Calculated properties

We ran r2SCAN on PtMn3 [Pm-3m] (under biaxial strain of +1% in the (110) plane) and found that its density of electronic states g(E) within roughly 0.2 eV on either side of the Fermi level is 0.746 states/eV per atom, its Fermi-surface average of v_F is 3.583 10⁵ m/s, its electron spin polarization in an energy window around E_F is -34.86 % and its maximum site-projected spin moment is 3.623 Bohr magnetons. Experiment gives PtMn3 (Pm-3m) an ordered moment of 3 μB (for Mn, give or take 0.3, at 77 K, by neutron diffraction, on a powder).